Calculated properties

Q: What does DFT-r2SCAN give for a (011) slab of orthorhombic RhSb in Pnma, no. 62?
A: The work function Φ is 4.66 eV.

Task: estimate the DFT-PBEsol result for the (10-14) surface of Hf8Ti8C7N8 in R-3m.
Answer: surface energy 1.73 J/m^2

Task: estimate the DFT-r2SCAN result for tetragonal In₃GaN₄ in I4̄2m, no. 121.
Answer: r2SCAN electronic dielectric constant 8.68

Task: estimate the r²SCAN+U result for a (001) slab of tetragonal Ba₃CaLa₂Fe₆O₁₆ in P4mm, no. 99 (differently terminated) (remark: may be polar).
Answer: surface energy 1.44 J/m^2

Task: estimate the DFT-r2SCAN result for a (016) slab of monoclinic Ir₄GeSb₃ in P2₁/m, no. 11.
Answer: surface energy 1.23 J/m^2

Task: estimate the the study of a defect (r²SCAN+rVV10, against HSE06's band edges) result for aluminum-site beryllium in chalcopyrite copper aluminum disulfide in I4̄2d, no. 122.
Answer: E_form (mid-gap Fermi level, growth conditions favoring the defect) -0.41 eV

Task: estimate the DFT-r2SCAN result for the (321) surface of Co4ZnAl3 in Im-3m (no spin).
Answer: surface energy 2.80 J/m^2

Task: estimate the DFT-r2SCAN result for a (101) slab of tetragonal YbNiRhAs₂ in P4/nmm, no. 129 (spin-paired calculation).
Answer: surface energy 1.06 J/m^2

Task: estimate the DFT-HSE06 result for monoclinic Ag₂CuAl₂V₃O₁₂ in C2/c, no. 15.
Answer: calculated energy band gap 2.04 eV

Q: What does GW (G₀W₀@r²SCAN) give for monoclinic LaLuSe₃ in P2₁/m, no. 11 (start: r²SCAN)?
A: The calculated energy band gap is 2.04 eV.

Task: estimate the DFT-r2SCAN result for tetragonal TaNi₁₂CuZn₂ in I4/mmm, no. 139.
Answer: maximum local magnetic moment 0.41 μB, μ_0M 0.27 T, absolute spin polarisation at the Fermi level 60 % and lowest energy among non-FM spin configurations, referenced to FM 27 meV per magnetic atom

Task: estimate the DFT-r2SCAN result for LaBO3 in C2/c.
Answer: volume per atom 12.6 Å³/atom
When LaBO3 (Pnma) is measured, the volume is 12.52 Å³/atom (diffraction).

Q: What does DFT-r2SCAN give for a (100) slab of cubic CoTeSe in P2₁3, no. 198 (slab: large)?
A: The COOH adsorption energy (r2SCAN) is -0.61 eV, the HCOO adsorption energy (r2SCAN) is -0.98 eV and the adsorption energy of COOH relative to that of HCOO at the r²SCAN level is 0.37 eV.

Task: estimate the DFT-r2SCAN result for the (101) surface of Cs2NaYBr6 in P21/c.
Answer: surface energy 0.20 J/m^2

Q: What does DFT-r2SCAN give for cubic Ni₃Zn₂B in P4₁32, no. 213?
A: The shear elastic modulus is 62 GPa and the Young's modulus is 169 GPa.

Q: What does DFT-HSE06 give for triclinic Ag₃Cu₃P₂S₈ in P1, no. 1?
A: The volume per atom is 19.6 Å³/atom.

Q: What does DFT-r2SCAN give for a (010) slab of orthorhombic CsSr₂Au₃ in Cmcm, no. 63?
A: The surface energy is 0.06 J/m^2.

Q: What does DFT-r2SCAN give for trigonal Ti₁₀BSb₆ in P3̄1m, no. 162?
A: The bulk modulus B_0 is 124 GPa.

Q: What does DFT-r2SCAN give for tetragonal NiCuZn₂ in I4/mmm, no. 139?
A: The ρ is 8.76 g cm⁻³, the crystal binding energy relative to isolated atoms is 3.04 eV atom⁻¹ and the Fermi-level density of states is 0.396 per eV per atom.

Q: What does DFT-PBEsol give for hexagonal Hf₆Pb₃C₄ in P6₃/mmc, no. 194?
A: The volume per atom is 17.1 Å³/atom.

Task: estimate the r²SCAN+rVV10 result for tetragonal Sr₇PbS₈ in P4/mmm, no. 123.
Answer: E_f -2.26 eV atom⁻¹

Q: What does DFT-r2SCAN give for tetragonal Co₁₄Al in P4₂/mnm, no. 136?
A: The bulk modulus B_0 is 203 GPa.

Q: What does DFT-r2SCAN give for tetragonal aluminum tantalate (AlTaO₄) in P4̄2₁m, no. 113?
A: The calculated energy band gap is 3.08 eV.

Q: What does DFT-HSE06 give for BeGaSiN3 in Cc?
A: The E_f is -1.03 eV atom⁻¹.

Q: What does r²SCAN+U give for ZnMo2O4 in C2/c?
A: The ρ is 6.06 g cm⁻³.

Task: estimate the a learned potential, in random cells that it relaxed and DFT didn't result for tetragonal BaCa₄Pt₂In in I4/mcm, no. 140 (pair: Ba Ca).
Answer: ordering energy from a machine-learning potential, with cells relaxed by the potential rather than by DFT -21 meV/atom

Q: What does DFT-r2SCAN give for Pr2AlO3N in I4mm?
A: The flatness of the equilibrium crystal shape is 1.

Q: What does DFT-r2SCAN give for a (132) slab of orthorhombic Li₄Ir₃Al₅ in Imm2, no. 44?
A: The surface energy is 1.45 J/m^2.

Q: What does DFT-PBEsol give for a (0001) slab of hexagonal Zr₃Tl₂C₂ in P6₃/mmc, no. 194?
A: The work function Φ is 4.33 eV.

Q: What does HSE06+D3 give for tetragonal NaCuCdGeS₄ in I4̄, no. 82?
A: The magnetization M is 0.00 μB/atom.

Q: What does DFT-r2SCAN give for a (001) slab of orthorhombic Co₅Ge in Cmme, no. 67?
A: The surface energy is 1.21 J/m^2.

Task: estimate the DFT-r2SCAN result for monoclinic Ta₅₅Sb₈Se₁₀ in C2, no. 5.
Answer: volume per atom 19.2 Å³/atom